Computed values

TiMo7 [P4/mmm] (-3% biaxial strain in the (001) plane) was studied in N12, where its volume equals 14.8 Å³ per atom.
LaAg3Zn2 [P6/mmm, #191] was studied in BEEF-vdW, where its volume equals 21.2 Å³ per atom.
Within PBEsol, MnCo3 [R-3m] (remark: doubtful) is found to have a magnetic moment of 0.67 μB per atom. In the lab, Co0.75Mn0.25 (alloy, Fm-3m) shows a saturation moment per atom of 0.5 μB (magnetisation).
Within PBEsol, ordered Sn0.5Si0.5O2 [P2/c, #13] (remark: doubtful) is found to have a hole mass (harmonic mean over directions) of 1.949 m_e.
Zn2Cd4SeTe5 [P3m1, #156] (+3% biaxial strain in the (0001) plane, other dimensions held) was studied in HSE06, where its lowest optical phonon at the zone centre (negative if imaginary) equals 22.34 cm⁻¹.
ordered Cd0.25Zn0.75Te [P-43m, #215] was studied in BLYP, where its formation energy equals -0.55 eV per atom.
Pt7Zn [Fm-3m, #225] was studied in HSE06, where its lowest optical phonon at the zone centre (negative if imaginary) equals 82.03 cm⁻¹.
RuAl2 [I4/mmm, #139] was studied in TPSS (remark: doubtful: it includes the strain energy of another functional's geometry), where its formation energy equals -0.67 eV per atom.